PBEsol run on NaLiTiF6 (P312) finished: theoretical bandgap = 4.92 eV
PET-OMAD-S (machine-learned potential) run on trigonal SrSn2Te3 (P-3m1, No. 164) finished: bulk elastic modulus = 39 GPa
PBEsol run on trigonal RbPtO6Br (P312, No. 149), on the lattice of RbPtO6I (remark: without LO-TO splitting) finished: ω_max(Γ) = 661 1/cm
PET-OMat-S (machine-learned potential) run on monoclinic Ta2VGeSi5 (C2, No. 5) finished: VRH shear modulus G = 123.4 GPa, E_VRH = 299.2 GPa, VRH Poisson's ratio = 0.212, v_L (polycrystal) = 6.492 km/s, transverse elastic wave velocity in the polycrystal = 3.925 km/s, Debye temperature from elastic constants = 530.8 K
HSE06 run on Ti4Mg3 (P6/mmm), on the lattice of Ti4Al3 finished: DOS within ~0.2 eV of E_F = 0.863 states/eV per atom
PBEsol run on orthorhombic ZrNiSi (Pnma, No. 62), on the lattice of ZrPtSi finished: DOS within ~0.4 eV of E_F = 0.530 states/eV per atom
rMGGAC run on Co2ZnSn (Fm-3m), +1.6% biaxial strain in the (110) plane (remark: doubtful: the run may have ended in a false, metastable or unconverged electronic or spin state) finished: magnetic moment = 0.31 μ_B/atom
RPA@r2SCAN run on SrSiN2 (I-42d) finished: formation energy per atom = -1.26 eV/atom
HSE06 run on tetragonal Cu2HgSnS4 (I-42m, No. 121), -2.4% uniaxial strain along [100] finished: theoretical E_g^dir = 0.838 eV, energy relative to the unstrained structure = 1.738 meV atom⁻¹, uniaxial tensile stress (negative in compression) = -1.030 GPa; vs experiment: unstrained Cu2HgSnS4 (I-42m): band gap 0.9 eV (powder, diffuse reflectance)
optB88-vdW run on tetragonal ordered Sn0.5Ge0.5Se2 (P-42c, No. 112) (remark: doubtful: it includes the strain energy of another functional's geometry) finished: formation energy per atom = -0.24 eV/atom
optB88-vdW run on orthorhombic AgAu (Pmma, No. 51) finished: DOS within ~0.4 eV of E_F = 0.279 states/eV per atom, alloy formation energy referenced to the P63/mmc phases of gold and silver = -63.55 meV atom⁻¹
SevenNet-0 (machine-learned potential) run on rhombohedral MnCo4Ga3 (R-3m, No. 166), -2.4% biaxial strain in the (0001) plane (remark: without LO-TO splitting) finished: ω_max(Γ) = 242 1/cm
HSE06 run on rhombohedral KYTe2 (R3m, No. 160) finished: theoretical E_g^dir = 2.874 eV
N12 run on tetragonal TiPd2 (I4/mmm, No. 139) (remark: without LO-TO splitting) finished: ω_max(Γ) = 205 1/cm
BEEF-vdW run on orthorhombic ordered Ta0.5Nb0.5MoP2 (Amm2, No. 38) finished: DOS within ~0.2 eV of E_F = 0.478 states/eV per atom
r2SCAN run on tetragonal ordered In0.4Al0.6P (I-4m2, No. 119) finished: reciprocal of the direction-averaged inverse hole effective mass = 0.305 m₀, VRH shear modulus G = 43.91 GPa, E_VRH = 111.8 GPa, second-order elastic constant C11 = 150.7 GPa, second-order elastic constant C12 = 34.19 GPa